DFT results

1. TiCu2 (001) surface (space group Cmcm), 10.9 Å thick film: LDA γ_surf 2.0 J m-2
2. rhombohedral BN: PBE0@PBE theoretical minimum direct energy gap 6.841 eV [experiment: BN (hexagonal (h-BN), P63/mmc): smallest direct gap = 6.45 eV (film, doped, 300 K, photocurrent excitation spectroscopy)]